Computed values

G₀W₀@HSE06 gives tetragonal TlS (I4/mcm) (on the r2SCAN+rVV10 structure) a computed band gap of 1.51 eV. Experimentally, it has a band gap of 0.9 eV.
HLE17 gives SrAl2O4 (P21) (on the r2SCAN structure) a computed band gap of 5.73 eV. Measurements on it find a band gap of 6.5 eV.
DD-r2SCANH with spin-orbit coupling predicts that 1T-ZrS2 (P-3m1) (on the r2SCAN+rVV10 structure) has a computed band gap of 1.85 eV. Experiment gives it a band gap of 1.68 eV (C6, indirect).
r2SCAN+D4 gives EuBiW2O9 (Pnma) a computed band gap of 0.40 eV.
BLYP gives skutterudite CoAs3 (Im-3) a computed band gap of 0.00 eV. In the lab, CoAs3 (Im-3) shows a band gap of 0.18 eV (skutterudite, polycrystal, hot-pressed, resistivity).
DD-RSH-CAM with spin-orbit coupling gives Pb2VO2(SeO3)2Cl (P21) (on the r2SCAN structure) a computed band gap of 3.50 eV. Measurements on Pb2VO2(SeO3)2Cl (monoclinic) find a band gap of 2.41 eV.
PBEsol-1/2 predicts that spinel Sn3N4 (Fd-3m) (on the r2SCAN structure) has a computed band gap of 1.99 eV. Measurements on it find a band gap of 1.6 eV (powder, soft X-ray absorption and emission spectroscopy).
an optimally tuned hybrid with spin-orbit coupling gives Ag2GeS3 (Cmc2_1) (on the r2SCAN structure) a computed band gap of 1.91 eV. In the lab, Ag2GeS3 (Cmc21) shows an optical gap of 2.04 eV (extrapolated as for an indirect gap, at an unstated temperature, by diffuse reflectance, on a polycrystalline sample).
r2SCAN0 predicts that Ga2Sn2S5 (Pna2_1) has a computed band gap of 3.23 eV. Measurements on Ga2Sn2S5 (orthorhombic) find a band gap of 2.02 eV.
an optimally tuned hybrid with spin-orbit coupling gives Cd2SnO4 (Pbam) (on the r2SCAN structure) a computed band gap of 2.38 eV.
G₀W₀@r2SCAN, plus r2SCAN's shift by spin-orbit coupling gives Pb3(B3O7)(NO3) (Pnma) (on the r2SCAN structure) a computed band gap of 5.71 eV.
CAM-B3LYP predicts that beta-NaFeO2-type LiGaSe2 (on the r2SCAN structure) has a computed band gap of 5.75 eV. Experimentally, it has a band gap of 3.34 eV (single crystal, 298 K).
DD-RSH-CAM with spin-orbit coupling gives BiO(IO3) (Pca2_1) (on the r2SCAN+rVV10 structure) a computed band gap of 4.02 eV. Measurements on it find a band gap of 3.0 eV (powder, UV-vis diffuse reflectance).
HISS gives Tl2TeI6 (P21/c) (on the r2SCAN+rVV10 structure) a computed band gap of 2.24 eV. Measurements on it find an optical gap of 1.47 eV (optical).
HSEsol predicts that Be3Mn4Si3O12S (P-43n) has a computed band gap of 4.62 eV.
G₀W₀@r2SCAN, plus r2SCAN's shift by spin-orbit coupling gives tetragonal BiOCl (P4/nmm) (on the r2SCAN+rVV10 structure) a computed band gap of 3.69 eV. Experimentally, it has a band gap of 3.46 eV (at an unstated temperature).
PBE0 predicts that Cs2AgSbCl6 double perovskite has a computed band gap of 2.93 eV.
r2SCAN0 predicts that IrSe2 (Pnma) has a computed band gap of 1.58 eV. Experiment gives IrSe2 (Pnma) an optical gap of 1.0 eV (298 K, approximate).
DD-r2SCANH with spin-orbit coupling gives cubic CeO2 (on the r2SCAN structure) a computed band gap of 3.44 eV. When it is measured, the band gap is 3.19 eV.
DD-RSH-CAM with spin-orbit coupling gives columbite CaNb2O6 (on the r2SCAN structure) a computed band gap of 6.58 eV.
r2SCAN0 gives bowieite (Rh2S3) a computed band gap of 1.95 eV. As measured, it has a band gap of 0.8 eV (300 K, thermal activation).
HISS gives Li2In2GeSe6 (Cc) (on the r2SCAN+rVV10 structure) a computed band gap of 2.48 eV. Measurements on it find a band gap of 2.3 eV.
DD-r2SCANH with spin-orbit coupling gives Ba4B11O20F (Cmc2_1) (on the r2SCAN structure) a computed band gap of 8.80 eV.
r2SCANh predicts that KInS2 (C2/c) has a computed band gap of 3.29 eV.